{"formula": "In3GaSe3S", "sg": "P3m1, no. 156", "case": "under biaxial strain of +2.4% in the (0001) plane", "xc": "GW (G₀W₀@PBEsol)", "calculated smallest direct gap [eV]": 0.300}
{"formula": "Zr2WMoS8", "sg": "P3m1, no. 156", "case": "-0.75% [1-100] uniaxial strain", "xc": "LDA", "remark": "doubtful", "density of states within about 0.4 eV of the Fermi level [states/eV per atom]": 0.159}
{"formula": "Cs2SnPbCl6", "sg": "P4/mmm", "case": "+2% biaxial strain in the (001) plane", "xc": "PET-MAD-S 1.6+D3(BJ) (machine-learned potential)", "energy relative to the unstrained cell [meV/atom]": 4.963, "mean in-plane stress, positive in tension [GPa]": 1.080}
{"formula": "Re2SeTe3", "sg": "P3m1, no. 156", "xc": "rev-vdW-DF2", "volume [Å³/atom]": 24.4}
{"formula": "cubic GaN", "xc": "PBE", "remark": "without LO-TO splitting", "highest zone-center phonon [cm-1]": 556, "experimental value": "highest zone-centre phonon = 552 cm⁻¹"}
{"formula": "MgZnO2", "sg": "Cm", "case": "+3% biaxial strain in the (001) plane", "xc": "PBEsol", "volume [Å³/atom]": 12.1}
{"formula": "TiPdTe2S2", "sg": "P2/m, no. 10", "xc": "LAK", "remark": "doubtful: it includes the strain energy of another functional's geometry", "formation energy [eV/atom]": -0.57}
{"formula": "BaCaZr2O6", "sg": "Imm2, no. 44", "case": "-1.5% [100] uniaxial strain", "xc": "rigid-ion Morse (force field)", "volume [Å³/atom]": 13.9}
{"formula": "Pt4SiHf3", "sg": "Pm, no. 6", "xc": "PET-MAD-S 1.6 (machine-learned potential)", "formation energy [eV/atom]": -1.01}
{"formula": "PbHgZnTe3", "sg": "P3m1, no. 156", "xc": "PBE", "hole mass (harmonic mean over directions) [m_e]": 0.246}
{"formula": "HfSnS2Se2", "sg": "P3m1, no. 156", "case": "under biaxial strain of -1.5% in the (0001) plane", "xc": "GW (G₀W₀@PBE)", "calculated band gap [eV]": 1.15}
{"formula": "Li2TaNbO6", "sg": "C2, no. 5", "case": "under biaxial strain of +0.75% in the (001) plane", "xc": "HSE06@PBE", "calculated band gap [eV]": 5.77}
{"formula": "MgZnGa4O8", "sg": "F-43m, no. 216", "case": "under biaxial strain of -1.2% in the (110) plane", "xc": "SevenNet-l3i5 (machine-learned potential)", "energy relative to the unstrained cell [meV/atom]": 2.943, "mean in-plane stress, positive in tension [GPa]": -3.660}
{"formula": "Ca2TiPbO6", "sg": "P4/mmm, no. 123", "xc": "PBEsol", "density [g/cm³]": 5.468, "mean distance to the nearest neighbour [Å]": 2.111, "lattice constant a [Å]": 4.036, "lattice constant c [Å]": 8.040, "mean distance from the Ca site to its 12 nearest neighbours [Å]": 2.853}
{"formula": "CuAlO2", "sg": "R3m, no. 160", "case": "at p = 4.5 GPa", "xc": "PBE", "lattice constant a [Å]": 2.816, "lattice constant c [Å]": 16.85, "density [g/cm³]": 5.275, "mean distance to the nearest neighbour [Å]": 1.904, "mean distance from the Cu site to its first shell of neighbours [Å]": 1.919, "experimental value": "CuAlO2 (rhombohedral, R-3m) at ambient pressure: density = 5.104 g/cm³ (X-ray)"}
{"formula": "tetragonal rutile SnO2", "case": "under biaxial strain of +1% in the (110) plane", "xc": "LDA", "volume [Å³/atom]": 11.9, "experimental value": "unstrained SnO2 (P42/mnm): volume = 11.92 Å³/atom (diffraction)"}
{"formula": "LaIr3", "sg": "R-3m, no. 166", "case": "at p = 12 GPa", "xc": "PBEsol", "volume [Å³/atom]": 17.3}
{"formula": "VS2", "case": "sheet, +3% uniaxial strain in its plane, at right angles to a shortest lattice vector", "xc": "revPBE", "lowest optical phonon at the zone centre (negative if imaginary) [cm⁻¹]": 167.6}
{"formula": "L12 NbRu3", "xc": "r²SCAN+rVV10", "density of states within about 0.2 eV of the Fermi level [states/eV per atom]": 1.044, "mean Fermi velocity [10⁵ m/s]": 5.182}
{"formula": "body-centered cubic Ta", "xc": "PBE", "density of states within about 0.2 eV of the Fermi level [states/eV per atom]": 1.352, "mean Fermi velocity [10⁵ m/s]": 5.863}
{"formula": "AuYSe2", "sg": "P3m1", "xc": "PBEsol", "formation energy [eV/atom]": -1.00}
{"formula": "Mg2ZnPAs", "sg": "P3m1", "xc": "LDA", "calculated smallest direct gap [eV]": 1.075}
{"formula": "Mn3Fe3Ga2", "sg": "C2/m, no. 12", "case": "biaxially strained by +2.4% in the (010) plane, cell otherwise fixed", "xc": "PBEsol", "magnetic moment [μB/atom]": 1.32}
{"formula": "TiAl", "sg": "P-6m2, no. 187", "case": "under biaxial strain of -1% in the (0001) plane", "xc": "EAM (force field)", "volume [Å³/atom]": 17.3}